First-principles data

## Co2O6Rb [#227]
r²SCAN results
E_f: -0.9 eV atom⁻¹

## GeK2Sc2Se5 [#160]
r2SCAN+rVV10 results
crystal density: 4.19 g/cc
signed distance to the hull of all other phases (positive above): 27 meV per atom
cohesive energy of the solid: 4.32 eV atom⁻¹

## Cl3ITh [#199]
GGA-PBE results
E_f: -1.9 eV atom⁻¹

## CsGe2Rh4Zn2 [#123]
r²SCAN results
magnetization M: 0.0 μB/atom

## CoFe4O8Zn [#216]
r2SCAN+U results
largest atomic magnetic moment: 4.01 Bohr magnetons
volume magnetization μ_0M: 1.31 T
FM stabilisation energy against the most favourable competing order: -57 meV per magnetic atom
measured: Co0.5Zn0.5Fe2O4 (alloy, Fd-3m): saturation moment per atom = 0.8286 μB (nanostructure, 4 K, VSM to 10 T)

## Fe2Co4GaSi [I41/amd]
r²SCAN results
crystal density: 8.28 g/cc
signed distance to the hull of all other phases (positive above): -9 meV per atom
cohesive energy of the solid: 4.82 eV atom⁻¹
DOS at E_F: 0.16 per eV per atom

## ScTaN2 [P63/mmc]
HSE results
calculated E_g: 0.2 eV

## Cd2InLiSe4 [#121]
r2SCAN+rVV10 results
cell volume per atom: 27 Å³/atom

## natisite-type lithium titanosilicate
G0W0 from r2SCAN, before the exciton results
calculated fundamental gap from G0W0 without electron–hole interaction: 6.42 eV

## lithium fluoride [#194]
HSE results
calculated min. direct gap: 11.53 eV
measured: LiF (Fm-3m): band gap = 13.6 eV (direct, at zone centre)

## thallium sesquioxide [#12]
r²SCAN results
E_f: -0.7 eV atom⁻¹
measured: Tl2O3 (Ia-3): formation enthalpy = -394.6 kJ/mol, or -0.818 eV/atom (298.15 K)

## caesium hexachloroniobate(V) [#163]
GGA-PBE results
crystal density: 2.19 g/cc
signed distance to the hull of all other phases (positive above): 14 meV per atom
cohesive energy of the solid: 3.59 eV atom⁻¹

## B4FeGd [#55]
r²SCAN results
remark: the magnetic order is undecided
magnetization M: 0.9 μB/atom

## Na2S3Zr [#12]
r2SCAN+D3 results
E_f: -1.7 eV atom⁻¹

## Lu5NaO12Ti2 [#2]
r2SCANh results
magnetization M: 0.0 μB/atom

## BCo3Hf [#127], double counting: fixed, kelvin: 600
PBEsol+DMFT at 600 K with a fixed double counting results
magnetic-ion contribution to the states at the poorer edge of the DMFT gap (0 if there is no gap or a wide band sets it): 0.0 %

## F6MoNi [#148]
r²SCAN results
largest atomic magnetic moment: 1.70 Bohr magnetons
volume magnetization μ_0M: 0.00 T

## CuF6LiNi [#148]
r2SCAN+rVV10 results
crystal density: 4.27 g/cc
cohesive energy of the solid: 4.02 eV atom⁻¹

## CsFeMnSe3 [#20]
HSE results
calculated E_g: 1.5 eV

## Hg3RbTe [#187]
r²SCAN results
E_f: -0.3 eV atom⁻¹

## AsAuTe [#29]
r2SCAN+D4 results
crystal density: 8.45 g/cc

## dinickel silicide [#189]
r²SCAN results
incompressibility: 216 GPa
measured: Ni2Si (orthorhombic Pbnm, Pnma): bulk modulus = 147 GPa (x-ray diffraction)

## iron(III) vanadate [#216]
GGA-PBE results
magnetization M: 0.0 μB/atom

## SrGe2 [P-3m1]
r²SCAN results
cell volume per atom: 25 Å³/atom
measured: volume = 25.11 Å³/atom (diffraction)

## Li5SbSnZn [#187]
HSE results
calculated E_g: 0.0 eV

## Fe2O6Ti [#143]
r²SCAN results
largest atomic magnetic moment: 3.81 Bohr magnetons
volume magnetization μ_0M: 0.00 T
FM stabilisation energy against the most favourable competing order: -73 meV per magnetic atom

## GeS2 [Pm]
GGA-PBE results
magnetization M: 0.0 μB/atom

## Au2Lu5Na3O10 [#166]
r²SCAN results
magnetization M: 0.0 μB/atom

## pyrite-type NiSe2 [Pa-3]
r2SCAN+rVV10 results
crystal density: 6.69 g/cc
signed distance to the hull of all other phases (positive above): -42 meV per atom
cohesive energy of the solid: 3.78 eV atom⁻¹
DOS at E_F: 0.18 per eV per atom
measured: density = 6.7948 g/cm³ (300 K)

## AgLuTe2 [#166]
HSE results
calculated E_g: 1.4 eV

## MnO5V2 [#63]
r²SCAN results
cell volume per atom: 13 Å³/atom

## barium nickel tetrafluoride [#36]
a switching path (energies and Berry phases in r2SCAN) results
ideal polarisation reversal field: 17.1 MV/cm